Within PBEsol+DMFT, CrB-type manganese monoboride (+3% biaxial strain in (001), no Poisson relaxation) is found to have a calculated band gap of 0.0 eV. As measured, unstrained MnB (Pnma) has a band gap of 0 eV (a metal, no gap).
Within DD-RSH-CAM, Mg3AsCl3 (space group No. 6) is found to have a calculated band gap of 3.5 eV.
Mg6RuS6O2 (space group No. 139) was studied in r2SCAN meta-GGA, where its calculated band gap equals 0.8 eV.
Sc2InS (space group No. 166) (uniaxially strained by -3% along [1-100]) was studied in HSE06 hybrid DFT, where its calculated band gap equals 0.0 eV.
Within HISS, Y2CoIr2Au (space group No. 12) is found to have a calculated band gap of 0.0 eV.
Within r2SCAN0+SOC, CdSiP2 (space group I-42d) is found to have a calculated band gap of 2.8 eV. When it is measured, the band gap is 2.2 eV.
AuCuBr6 (space group No. 148) was studied in HSE06 hybrid DFT, where its calculated band gap equals 0.3 eV.
Within HSE12s, Ti5Ta (space group P-62m) (-1.2% uniaxial strain along [0001]) is found to have a calculated band gap of 0.0 eV.
Within HSE06 hybrid DFT, MnAu3 (space group I4/mmm) (remark: not the ground state) is found to have a calculated band gap of 0.0 eV.
La6IrO12 (space group R-3) was studied in mBEEF, where its calculated band gap equals 0.9 eV.
Within HSE06 hybrid DFT, Rb2MgH4 (space group I4/mmm) is found to have a calculated band gap of 4.3 eV.
WCrS6 (space group No. 129) was studied in LAK, where its calculated band gap equals 0.0 eV.
CaK2Se2 (space group No. 164) (+1.6% biaxial strain in (10-10), no Poisson relaxation) was studied in PBEsol+D3(BJ), where its calculated band gap equals 1.9 eV.
Within PBE0, Sn2H2Cl4 (space group No. 14) (ε_biax = +2% in the (001) plane) is found to have a calculated band gap of 5.1 eV.
half-Heusler ScNiSb was studied in GW (G0W0@PBE), where its calculated band gap equals 0.7 eV. As measured, it has a band gap of 0.38 eV (Arrhenius fit of resistivity).
Within HSEsol, CdSnTe2 (space group No. 123) (lattice fixed to that of PbSnTe2) is found to have a calculated band gap of 0.0 eV.
Within HSE06 hybrid DFT, Nb3Cr5 (space group Im-3m) is found to have a calculated band gap of 0.0 eV.
La3O (space group P6322) was studied in optPBE-vdW, where its calculated band gap equals 0.0 eV.
Fe3Ni5 (space group No. 123) (6 GPa) was studied in r2SCAN meta-GGA, where its calculated band gap equals 0.0 eV.
Within GW (G0W0@HSE06), Cs2BaSrTe2F2 (space group No. 99) (3 GPa) is found to have a calculated band gap of 2.6 eV.
RuCuAl4 (space group No. 12) (uniaxially strained by -1.5% along [100]) was studied in MS-B86bl, where its calculated band gap equals 0.0 eV.
Within DFT (PBEsol), Ga8N3Sb5 (space group P3m1) is found to have a calculated band gap of 0.0 eV.
PbZn5Se4Te2 (space group No. 156) (lattice fixed to that of PbCd5Se4Te2) was studied in HSE06 hybrid DFT (remark: doubtful: a control may not isolate what it is meant to, or may not be quite as described), where its calculated band gap equals 0.4 eV.
AsCl3 (arsenic(III) chloride) (space group No. 148) (4 GPa) was studied in GW (G0W0@PBE), where its calculated band gap equals 5.1 eV.
Sc2Ni6B (space group Fm-3m) (+2.4% uniaxial strain along [110], other dimensions held) was studied in HSE12s, where its calculated band gap equals 0.0 eV.
Within r2SCAN meta-GGA, CaCdPH (space group No. 186) (ε_biax = -2% in the (0001) plane) is found to have a calculated band gap of 1.4 eV.
M'-type lutetium tantalate (ε_biax = +0.75% in the (010) plane) was studied in DFT (PBEsol), where its calculated band gap equals 4.0 eV.
Within rVV10, α-tetrathiafulvalene (C6H4S4) (space group P21/c) is found to have a calculated band gap of 1.2 eV.
Within HSE06 hybrid DFT, Ga6As5Sb (space group No. 156) (lattice fixed to that of Al6As5Sb) is found to have a calculated band gap of 0.4 eV.
Within vdW-DF, In2Ti2O7 (space group No. 12) (ε_biax = -2% in the (001) plane) is found to have a calculated band gap of 3.0 eV.
Within r2SCAN meta-GGA, Co5Ni3Ru2 (space group No. 38) is found to have a calculated band gap of 0.0 eV.
Within PBE0, SbPSe4 (space group No. 2) is found to have a calculated band gap of 2.3 eV.